Simulation summary

When HfSSe (C2/m) is calculated with r2SCAN+D3(BJ), the calculated band-gap energy is 0.91 eV.

We ran LDA on the (11-20) surface of InAlPAs (R3m) (8.1 Å film) and found that its calculated band-gap energy is 1.22 eV.

We ran vdW-DF-C09 on a (11-20) slab of Al<sub>2</sub>NP (No. 156) (5.2 Å thin film) and found that its calculated band-gap energy is 1.42 eV.

We ran GGA-PBEsol on intermetallic CeSn<sub>3</sub> (No. 221) and found that its calculated band-gap energy is 0.00 eV. As measured, it has a band gap of 0 eV (a metal, no gap).